{"formula": "HfSiC2", "sg": "P3m1, #156", "case": "uniaxial [1-100] strain of +2%", "xc": "HSE06@PBE", "computed smallest direct gap [eV]": 2.312}
{"formula": "Al2AsSb", "sg": "P-4m2, #115", "xc": "LDA", "computed smallest direct gap [eV]": 0.623}
{"formula": "Cd2SSe", "sg": "P-4m2, #115", "case": "-1.6% (001) biaxial strain", "xc": "HSE06@PBE", "computed smallest direct gap [eV]": 1.604}
{"formula": "rock salt SrTe", "case": "(001)-plane biaxial strain: +1.6%, cell clamped out of plane", "xc": "HSE06@PBE", "computed smallest direct gap [eV]": 3.271, "measured": "unstrained SrTe (Fm-3m): smallest direct gap 3.6 eV (optical spectroscopy)"}
{"formula": "wurtzite SiC", "case": "uniaxial [0001] strain of -2.4%", "xc": "PBE0@PBE", "computed smallest direct gap [eV]": 5.548, "measured": "unstrained SiC (cubic, F-43m): smallest direct gap 6.0 eV (300 K)"}
{"formula": "AgInTe2 chalcopyrite", "xc": "PBEsol", "remark": "doubtful: the gap is so narrow that the bands may be crossed or inverted", "computed smallest direct gap [eV]": 0.076, "measured": "smallest direct gap 1.12 eV (300 K, absorption)"}
{"formula": "NaCl-type MgSe", "xc": "revPBE", "computed smallest direct gap [eV]": 2.743, "measured": "MgSe (zincblende, F-43m): band gap 4.0 eV"}
{"formula": "B3 AlP", "xc": "GW (G0W0@PBEsol)", "computed smallest direct gap [eV]": 4.169, "measured": "smallest direct gap 3.63 eV (zincblende, at zone centre, extrapolated to 0 K)"}
{"formula": "rock salt SrS", "case": "uniaxial [001] strain of -1%", "xc": "GW (G0W0@PBE)", "computed smallest direct gap [eV]": 4.364, "measured": "unstrained SrS (NaCl type, Fm-3m): smallest direct gap 4.83 eV (single crystal, 2 K, direct gap at X point)"}
{"formula": "β-CuI", "sg": "P63mc, #186", "xc": "PW91", "computed smallest direct gap [eV]": 1.416, "measured": "CuI (sphalerite, F-43m): band gap 3.06 eV (298 K)"}
{"formula": "gallium aluminum nitride (GaAlN2)", "sg": "R-3m, #166", "case": "+1.6% strain along [0001], no Poisson relaxation", "xc": "PBE", "computed smallest direct gap [eV]": 2.480}
{"formula": "BeZnSeTe", "sg": "R3m, #160", "xc": "HSE06", "computed smallest direct gap [eV]": 2.519}
{"formula": "MgZnO2", "sg": "P-6m2", "xc": "PBEsol+D3(BJ)", "computed smallest direct gap [eV]": 1.768, "measured": "MgZnO2 (alloy, P63mc): band gap 4.5 eV (film)"}
{"formula": "vacancy-ordered double perovskite Cs2PbCl6", "xc": "HSE06@PBE", "computed smallest direct gap [eV]": 2.576}
{"formula": "cubic NaO4Cl", "sg": "F-43m, #216", "xc": "HSE06@PBE", "computed smallest direct gap [eV]": 6.352}
{"formula": "cadmium telluride (CdTe)", "case": "+3% (001) biaxial strain", "xc": "GW (G0W0@PBE)", "computed smallest direct gap [eV]": 1.209, "measured": "unstrained CdTe (F-43m): band gap 1.56 eV (bulk)"}
{"formula": "SrCAs2", "sg": "R-3m, #166", "xc": "PBEsol", "computed smallest direct gap [eV]": 0.628}
{"formula": "gallium aluminum arsenide (GaAl2As3)", "sg": "I-4m2, #119", "xc": "GW (G0W0@PBE)", "computed smallest direct gap [eV]": 2.086}
{"formula": "Sr2NBr", "sg": "R-3m, #166", "xc": "HSE06@PBE", "computed smallest direct gap [eV]": 3.056}
{"formula": "InAl2BN4", "sg": "P-42m", "case": "+1% uniaxial strain along [001]", "xc": "PBE0@PBE", "computed smallest direct gap [eV]": 3.963}
{"formula": "rubidium telluride (Rb2Te)", "sg": "Fm-3m, #225", "case": "same cell size and shape as Rb2Se", "xc": "PBEsol", "computed smallest direct gap [eV]": 2.639}
{"formula": "potassium zinc arsenide (K4ZnAs2)", "sg": "R-3m, #166", "xc": "PBEsol", "computed smallest direct gap [eV]": 0.822}
{"formula": "zinc selenide (ZnSe)", "case": "+2.25% (001) biaxial strain", "xc": "mBJ", "computed smallest direct gap [eV]": 2.676, "measured": "unstrained ZnSe (F-43m): band gap 2.8 eV (0 K)"}
{"formula": "chalcopyrite AgGaS2", "sg": "I-42d, #122", "xc": "HSE06@PBE", "computed smallest direct gap [eV]": 2.161, "measured": "band gap 2.67 eV"}
{"formula": "CuAu-I GaAlAs2", "case": "-1.2% (110) biaxial strain", "xc": "HSE06", "computed smallest direct gap [eV]": 1.914}
{"formula": "Al3PAsSb", "sg": "Imm2, #44", "xc": "HSE06@PBE", "computed smallest direct gap [eV]": 1.838}
{"formula": "zinc oxide (ZnO)", "sg": "F-43m, #216", "case": "+2% (111) biaxial strain", "xc": "rSCAN", "computed smallest direct gap [eV]": 1.068, "measured": "unstrained ZnO (zinc blende, F-43m): band gap 3.27 eV"}
{"formula": "CaC2-I", "xc": "GW (G0W0@PBE)", "computed smallest direct gap [eV]": 4.333}
{"formula": "delafossite CuScO2", "sg": "R-3m, #166", "xc": "RPBE", "computed smallest direct gap [eV]": 2.280, "measured": "optical gap 3.88 eV (3-layer polytype, powder, UV-vis absorption spectra)"}
{"formula": "zinc blende SiGe", "case": "(001)-plane biaxial strain: +1%, cell clamped out of plane", "xc": "GFN1-xTB (tight binding)", "computed smallest direct gap [eV]": 1.850}
{"formula": "rock salt BN", "xc": "HSE06", "computed smallest direct gap [eV]": 7.291, "measured": "BN (hexagonal layered, P63/mmc): smallest direct gap 6.36 eV (film, 300 K, photocurrent excitation spectroscopy)"}
{"formula": "Sc3AlN4", "sg": "I4/mmm", "xc": "LDA", "computed smallest direct gap [eV]": 0.230}